When BiTaO4 (P-1) is measured, the band gap is 2.77 eV (powder, UV-visible diffuse reflectance).
Q: What does HSE06 with spin-orbit coupling give for orthorhombic BiTaO4 (r²SCAN-relaxed geometry)?
A: The calculated min. direct gap is 4.19 eV.

Task: estimate the r²SCANh result for ilmenite-type CoTiO3.
Answer: calculated min. direct gap 2.93 eV

Experimentally, AlP (F-43m) has a smallest direct gap of 3.6 eV (cubic, 4.2 K, at Γ point).
Task: estimate the mTASK result for zincblende AlP (F-43m) (r²SCAN-relaxed geometry).
Answer: calculated min. direct gap 5.15 eV

Q: What does B3LYP give for 1:2 ordered perovskite Ba3MgNb2O9?
A: The calculated min. direct gap is 4.82 eV.

Task: estimate the B3LYP result for Na2SO3 (P-3).
Answer: calculated min. direct gap 7.05 eV

In experiments on Bi4GeTe7 (P-3m1), the band gap is 0.22 eV (0 K).
Q: What does evGW0 give for Bi4GeTe7 (P-3m1) (r2SCAN+rVV10 optimized structure)?
A: The calculated min. direct gap is 0.99 eV.

In experiments on TlHgCl3 (Pnma), the band gap is 2.74 eV (single crystal, 292 K, optical absorption edge).
Task: estimate the AM05 result for TlHgCl3 (Pnma) (remark: it relaxed far from the starting structure).
Answer: calculated min. direct gap 2.98 eV

In the lab, CdFe2O4 (alloy, Fd-3m) shows a smallest direct gap of 2.1 eV (film, 130 nm, optical absorption).
Q: What does mTASK give for spinel CdFe2O4 (structure optimized with r2SCAN+U)?
A: The calculated min. direct gap is 2.82 eV.

Experiment gives NaH3Se2O6 (P21/c) an optical gap of 4.95 eV (α, single crystal, 293 K, optical absorption edge).
Task: estimate the DD-r²SCANH with spin-orbit coupling result for NaH3Se2O6 (P2_1/c) (r²SCAN-relaxed geometry).
Answer: calculated min. direct gap 7.90 eV

In the lab, SrS (Fm-3m) shows a smallest direct gap of 4.83 eV (NaCl type, single crystal, 2 K, direct gap at X point).
Task: estimate the DD-r²SCANH with spin-orbit coupling result for rocksalt SrS (Fm-3m) (r2SCAN+rVV10 optimized structure).
Answer: calculated min. direct gap 4.77 eV

Task: estimate the HSE06+D3 result for K2Si2O5 (Cc).
Answer: calculated min. direct gap 6.32 eV

In experiments on Ba3Ta2Se9 (P21/c), the band gap is 1.6 eV (monoclinic Ba3TM2Se9 type, powder, 298 K, UV-vis diffuse reflectance).
Task: estimate the r²SCAN0 result for Ba3Ta2Se9 (P2_1/c) (r2SCAN+rVV10 optimized structure).
Answer: calculated min. direct gap 2.78 eV